compound, symmetry, system, method, computed min. direct gap [eV], experiment
O3-NaRhO₂, -, (0001)-plane biaxial strain: +3%, GW (G0W0@PBE), 2.586, "unstrained NaRhO2 (R-3m): band gap 1.8 eV (298 K, UV-vis diffuse reflectance)"
zinc-blende BAs, -, (001)-plane biaxial strain: -3%, r²SCAN, 3.251, "unstrained BAs (F-43m): smallest direct gap 4.12 eV (298 K, ellipsometry)"
ScAlN2, P4/nmm, "+2.4% biaxial strain in the (001) plane, other dimensions held", RPBE, 0.421, -
wurtzite ZnO, P63mc, +1.5% biaxial strain in the (0001) plane, GGA-PBEsol, 0.738, "unstrained ZnO (wurtzite, P63mc): band gap 3.37 eV"